Calculated properties

According to PBE+U, K<sub>6</sub>TiCrO<sub>7</sub> (Pc, #7) has an atomic volume of 20 A^3/atom.
According to LDA, Ga2Al3P5 (R3m) has a harmonic average of the effective mass of holes over crystal directions of 0.289 mₑ.
At the GGA-PBE level, GeSi4C5 (R3m) shows a formation enthalpy of -0.1 eV atom⁻¹.
Measurements on MgO (Fm-3m) find a volume of 9.34 Å³/atom (diffraction). At the SevenNet-l3i5 (machine-learned potential) level, wurtzite MgO (P63mc) shows an atomic volume of 12 A^3/atom.
At the HSE06@PBE level, Zr<sub>2</sub>HfO<sub>6</sub> (I4/mmm, #139) shows a calculated lowest direct bandgap of 5.545 eV.
In the lab, unstrained GaN (cubic, F-43m) shows a band gap of 3.23 eV (300 K). According to GW (G0W0 from PBE), cubic gallium mononitride (-2.4% biaxial strain in the (001) plane) has a calculated E<sub>gap</sub> of 3.0 eV.
Experimentally, Sc2O3 (Ia-3) has a volume of 11.92 Å³/atom (diffraction). According to GGA-PBEsol, scandium sesquioxide (P-42<sub>1</sub>c, #114) has an atomic volume of 14 A^3/atom.
According to GGA-PBEsol, ordered ZrGe<sub>0.75</sub>Sn<sub>0.25</sub> (P3m1, #156) (+1.2% biaxial strain in the (0001) plane) has a DOS within ~0.2 eV of E<sub>F</sub> of 0.675 states/eV per atom, a strain-induced change in total energy of 2.040 meV/atom and an average in-plane stress (tensile positive) of 1.429 GPa.
According to GGA-PBE, GeV<sub>2</sub>C<sub>2</sub>Sn (P3m1, #156) has a DOS within ~0.2 eV of E<sub>F</sub> of 0.942 states/eV per atom.
According to GGA-PBEsol, HfPtS4 (P2/m) (+0.8% biaxial strain in the (001) plane) has a harmonic average of the effective mass of holes over crystal directions of 0.554 mₑ.
At the MACE-MPA-0+D3(BJ) (machine-learned potential) level, Li<sub>2</sub>SnTeO<sub>6</sub> (R3, #146) shows a Hill-averaged shear modulus G<sub>H</sub> of 85.36 GPa, a modulus of elasticity (Hill average) of 212.1 GPa, a C<sub>11</sub> of 236.2 GPa, a C<sub>12</sub> of 66.68 GPa, a C<sub>13</sub> of 95.76 GPa and a C<sub>33</sub> of 248.4 GPa.
When NbMn2 (P63/mmc) is measured, the formation enthalpy is -45.2 kJ/mol, or -0.156 eV per atom (at 298 K, by drop calorimetry). At the LDA level, NbMn<sub>2</sub> Laves phase shows a formation enthalpy of -0.2 eV atom⁻¹.
According to GGA-PBE, LiBaPrTeO<sub>6</sub> (F-43m, #216) has an a-axis length of 8.034 angstrom, a theoretical density of 6.517 g/cc and a mean NN distance of 2.133 angstrom.
According to GGA-PBEsol, sulvanite copper niobium sulfide (P-43m, #215) (+2% uniaxial strain along [001]) has a harmonic average of the effective mass of holes over crystal directions of 0.778 mₑ, a strain-induced change in total energy of 2.271 meV/atom and an applied uniaxial stress (σ > 0 for tension) of 1.924 GPa.
According to r2SCAN+rVV10, MoAsI (Pnma, #62) (at 6 GPa) has a DOS within ~0.4 eV of E<sub>F</sub> of 0.471 states/eV per atom.
At the PBEsol+SOC level, Cd<sub>3</sub>S<sub>2</sub>Se (P-3m1, #164) (+1.5% biaxial strain in the (10-10) plane) (remark: doubtful: it includes the strain energy of another functional's geometry) shows a strain-induced change in total energy of 4.166 meV/atom.
According to MACE-MPA-0 (machine-learned potential), Co<sub>2</sub>Pd (P-3m1, #164) (-1% biaxial strain in the (0001) plane) has a frequency of the lowest Γ-point optical mode (negative values denote imaginary frequencies) of 99.06 cm-1.
According to SevenNet-l3i5 (machine-learned potential), MgCdSn<sub>2</sub>O<sub>6</sub> (R3, #146) (at 10 GPa) has an atomic volume of 12 A^3/atom.
According to GGA-PBE, Sc3Mn2OsSi3 (Amm2) has an a-axis length of 3.775 angstrom, a lattice parameter b of 11.37 angstrom and a c-axis length of 6.627 angstrom.
According to r2SCAN+rVV10, GeSb<sub>2</sub>S<sub>4</sub> (R-3m, #166) (+1% biaxial strain in the (0001) plane) has an ε<sub>⊥</sub> (normal to the (0001) plane) of -0.903 %.
According to GGA-PBEsol, CdInAlO<sub>4</sub> (R3m, #160) (+1.6% biaxial strain in the (11-20) plane, other dimensions held) (remark: doubtful) has a harmonic average of the effective mass of holes over crystal directions of 2.699 mₑ.
According to PBE+D3, Ga<sub>4</sub>PAsSb<sub>2</sub> (Pm, #6) (+1.2% uniaxial strain along [100]) has a calculated E<sub>gap</sub> of 0.0 eV.
According to GGA-PBE, Ni<sub>4</sub>AgCuSn<sub>2</sub> (R-3m, #166) has an a-axis length of 4.302 angstrom, a c-axis length of 21.20 angstrom, a theoretical density of 9.433 g/cc, a mean NN distance of 2.573 angstrom, a minimum distance from Sn to its nearest neighbors of 2.576 angstrom and a largest Sn–ligand distance in the first coordination shell of 3.052 angstrom.
At the r²SCAN level, ZrTiNb2N4 (R3m) (+2% biaxial strain in the (0001) plane) shows an ε<sub>⊥</sub> (normal to the (0001) plane) of -1.757 %.